Simulation summary

PW91 gives 1T-CrTe2 a magnetic moment of 0.82 μ_B/atom. Experimentally, it has a saturation moment per atom of 0.7 μB (magnetisation).
PBE gives a (10-10) film of TiS (about 8 Å thick, with Te for the outermost S) a DOS within ~0.2 eV of EF of 1.001 states/eV per atom, a spin polarization near EF of 18.66 % and a largest atomic spin magnetic moment of 0.586 μB.
PBE gives the (10-10) surface of hcp Ru (P63/mmc) (4.7 Å film) a DOS within ~0.2 eV of EF of 1.361 states/eV per atom.
PBEsol gives CoMnTi2(110) surface (P4/mmm) (slab thickness = 8.3 Å) (remark: doubtful) a ⟨dNN⟩ of 2.454 Å, a slab thickness between the outermost nuclei of 6.218 Å and a smallest interatomic separation of 2.389 Å.
LDA predicts that Li4GeS2O2 (Cmcm) (remark: doubtful) has a mh* (harmonic average over directions) of 0.952 m_0.
r²SCAN+D3(BJ) gives a nanosheet of BiSbSe3 (R3m) (2-layer) (remark: doubtful) a CBM depth below vacuum of 4.91 eV.
PBE predicts that the (001) surface of ZnSnO3 (C2/m) (15.3 Å film) has a CBM depth below vacuum of 6.09 eV.
PBE predicts that a neutral Al vacancy in AgAl (R-3m) (32-atom cell) has a mean outward NN displacement Δr around the defect of -0.017 Å and a largest displacement magnitude among host-lattice atoms of 0.031 Å.
PBE+D3(BJ) gives a sheet of 1T-PtSe2 (P-3m1) (2 layers) a cleavage energy Ecl of 0.71 J/m2.
r²SCAN gives V_As^{0} in Al3As2Sb (I-4m2) (cell size N_atoms = 30) a mean outward NN displacement Δr around the defect of -0.223 Å and a largest displacement magnitude among host-lattice atoms of 0.372 Å.
PET-OMat-S (machine-learned potential) gives LuF3(11-20) surface (P-3m1) (slab thickness = 5.8 Å) a surface energy of 0.49 J/m2.
MACE-MPA-0 (machine-learned potential) predicts that NiCoFe2 (I-4m2) (remark: without LO-TO splitting) has a highest-frequency Γ mode without LO–TO splitting of 241 cm-1.
LDA gives Al2NiMn(110) surface (P4/mmm) (slab thickness = 3.9 Å) a magnetic moment of 0.58 μ_B/atom.
PBE gives tetragonal perovskite HfSrO3(100) surface (slab thickness = 8.6 Å) an ionization potential of 6.00 eV.
LDA predicts that V_Al^{0} (next to 4 As) in Ga2Al2PAs3 (Pm) (cell size N_atoms = 32) (remark: doubtful: the moment doesn't fit the electron count, so bands are partly filled on this k-mesh) has a net magnetic moment of the simulation cell (spin only) of 1.536 μB and a largest atomic spin magnetic moment of 0.105 μB.
PBEsol+D3(BJ) predicts that ilmenite-type BiAgO3 has a calculated energy gap of 0.00 eV. In the lab, it shows an optical gap of 0.8 eV (diffuse reflectance).
r²SCAN gives AgAl3 (P2/c) a DOS within ~0.2 eV of EF of 0.335 states/eV per atom.
PBE+D3(BJ) gives V_W^{0} in WTaSSe3 (P3m1) (24-site supercell, all Δμ = 0 relative to the elemental phases) an E_form of 5.15 eV.
PET-OMAD-S (machine-learned potential) predicts that CuTi(100) surface (Pnma) (slab thickness = 10.4 Å) has a surface energy of 1.93 J/m2.
r²SCAN+D3(BJ) predicts that Se_S^{0} in Al4Te2SeS (P3m1) (32-site supercell, all Δμ = 0 relative to the elemental phases) (remark: doubtful: it includes the strain energy of another functional's geometry) has an E_form of 0.29 eV.
PET-OMat-S (machine-learned potential) predicts that Ca4SiGe7 (R3m) has a Voigt–Reuss–Hill shear modulus of 38.09 GPa, a Young's modulus E in the Hill approximation of 90.47 GPa, a max. Γ phonon freq. (computed cell) of 298.7 cm-1, an enthalpy of mixing ΔH_mix from the R-3m end members CaSi2 and CaGe2 of 4.267 meV atom⁻¹, a Poisson's ratio (Voigt–Reuss–Hill average) of 0.187 and an isotropic aggregate VP of 4.993 km s⁻¹.
PBE predicts that Al4Cu3 (C2/m) has an average volume per atom of 14.2 Å³/atom.
PBEsol gives Cu2SeSO8 (Amm2) (remark: doubtful: the cell and its end members may not have kept one structure) an enthalpy of mixing ΔH_mix from the Cmcm end members CuSeO4 and CuSO4 of 6.162 meV atom⁻¹.
PBE gives Li_Ni in Heusler MnNi2Sb (with 12.5% lithium) a lattice constant a of 6.091 Å, a doped-site bond distance d_avg, averaged over the 8 nearest neighbours of 2.663 Å and a per-atom volume change ΔV/V0 of 1.261 %.